Computed values

compound  space group  system  theory  remark  result  expt.
Co₂MnNi₆  C2/m, no. 12  -  r²SCAN+rVV10  -  net magnetization 1.27 μB/atom  -
Fe6InGe  P4/mmm  -  PET-OMat-S (machine-learned potential)  -  elastic stiffness coefficient c44 95.37 GPa; Hill-averaged Poisson ratio 0.311; longitudinal wave speed c_L in a polycrystal 4.860 km s⁻¹; polycrystalline transverse sound velocity 2.547 km s⁻¹; Debye temperature from elastic constants 361.4 K  -
PtNiAl₂  P4/mmm, no. 123  P4/mmm configuration, 67% heteroatomic pairs  PBEsol+DMFT  -  max. long-lived d moment (PM state) 0.051 Bohr magnetons; max. instantaneous d moment 0.947 Bohr magnetons; quasiparticle mass renormalization 1.123  -
In₂AuSb  Amm2, no. 38  -  PBEsol  -  DOS near E_F (about ±0.2 eV) 0.367 states/eV per atom; mean Fermi speed 8.401 10⁵ m/s  -
C₂H₂N₄O₁₂  P2₁/c, no. 14  under biaxial strain of -1.2% in the (010) plane  HSE06+D3(BJ)  -  theoretical E_g (direct) 5.912 eV; orientationally averaged effective hole mass (harmonic average) 3.202 mₑ  -
thortveitite-type Sc₂Ge₂O₇  C2/m, no. 12  P = 9 GPa  r2SCAN  -  median optical transition energy E_med 9.687 eV  -
Al₈As₃Sb₅  R3m, no. 160  -  OFR2  doubtful: it includes the strain energy of another functional's geometry  formation energy -0.30 eV/atom  -
CaBiSe₂Br  C2/m, no. 12  under biaxial strain of +1.5% in the (001) plane  MACE-MPA-0+D3(BJ) (machine-learned potential)  -  strain energy 2.698 meV atom⁻¹; mean biaxial stress (tension positive) 0.961 GPa  -
LaFCl2  P63/mmc  +0.8% biaxial strain in the (0001) plane  HSE12s  -  theoretical E_g (direct) 6.107 eV  -
CdPbAsSb  I2₁2₁2₁, no. 24  -  PBEsol  -  formation energy 0.11 eV/atom  -
AgFeS2  P63/mmc  -  PBEsol  -  optical reflectivity at a wavelength of 589 nm 40.31 %; n at 589 nm 3.347; 589 nm extinction coefficient 1.880; n at 193 nm 1.403; 193 nm extinction coefficient 1.291  -
Se  Pm3̄m, no. 221  P = 1.5 GPa  LDA  -  DOS near E_F (about ±0.2 eV) 0.487 states/eV per atom; mean Fermi speed 16.33 10⁵ m/s  -
PtVMoSe₆  Cm, no. 8  -  rev-vdW-DF2  -  DOS near E_F (about ±0.2 eV) 0.308 states/eV per atom  -
LiAg₂NbSe₄  P4̄2m, no. 111  -  DD-r²SCANH  -  theoretical E_g 2.46 eV  -
RbNiSe₂  C2/c, no. 15  -  PBEsol+DMFT  -  max. long-lived d moment (PM state) 0.086 Bohr magnetons; max. instantaneous d moment 1.038 Bohr magnetons; quasiparticle mass renormalization 1.188  -
In₅GaAs₂Sb₄  Pm, no. 6  -0.5% axial strain in the [010] direction  PBEsol  -  average volume per atom 25.1 Å3/atom  -
SrCuF₄  I4/mcm, no. 140  -  HSE06  -  net magnetization 0.17 μB/atom  -
SO₂  Aea2, no. 41  -  r²SCAN+D3(BJ)  -  average volume per atom 16.9 Å3/atom  volume 18.45 Å³/atom (143 K, diffraction)
PbVS₃  Cmc2₁, no. 36  -  SevenNet-0 (machine-learned potential)  -  formation energy -0.63 eV/atom  -
Y₄InGaN₂  P6̄m2, no. 187  -  PBEsol  -  formation energy -1.13 eV/atom  -
C₁₄H₈N₂  P2₁, no. 4  P = 3 GPa  DD-r²SCANH  doubtful: this method may have relaxed the cell to another structure than the given one  theoretical E_g (direct) 4.109 eV  -
MgTaAu₆  P4/mmm, no. 123  -  rev-vdW-DF2  -  DOS near E_F (about ±0.2 eV) 0.634 states/eV per atom  -
ScU3Cu8Si8  I4mm  +1.5% biaxial strain in the (001) plane  PBEsol  -  DOS near E_F (about ±0.4 eV) 1.103 states/eV per atom; degree of spin polarisation around E_F 64.50 %; max. atomic spin moment m_s 1.853 Bohr magnetons; strain energy 2.505 meV atom⁻¹; mean biaxial stress (tension positive) 1.986 GPa  -
Ba6MgPbO2  Fm-3m  +2% biaxial strain in the (001) plane  HSE06  -  average volume per atom 34.5 Å3/atom  -
CoPt  Pnma, no. 62  -  r²SCAN+SOC  -  net magnetization 1.20 μB/atom  CoPt (tetragonal, P4/mmm): saturation moment per atom 1.18 μB (low temperature)
Rb₃Ni₂F₉  P6₃/mmc, no. 194  -  PBE+U  -  average volume per atom 16.7 Å3/atom  -
KAuS₂  Cmcm, no. 63  -  LDA  -  m_e* 0.52 mₑ  -
SiO₂  P6₃22, no. 182  -3% axial strain in the [11̄00] direction  Vashishta (force field)  -  strain energy -0.709 meV atom⁻¹; uniaxial stress (tension positive) -2.416 GPa  -
SnGe₅Se₆  P2/m, no. 10  -  PBEsol  -  formation energy -0.26 eV/atom  -
AsS  Fm3̄m, no. 225  -  HSE06+D3(BJ)  doubtful  DOS near E_F (about ±0.2 eV) 0.552 states/eV per atom  -
SrHgGeSe₄  Ama2, no. 40  P = 3 GPa  HLE16  -  orientationally averaged effective hole mass (harmonic average) 0.774 mₑ  -
La₂CoO₄  Cmce, no. 64  FM  HSE06  -  max. atomic spin moment m_s 0.932 Bohr magnetons  La2CoO4 (Cmce): ordered moment 2.9 μB (for Co)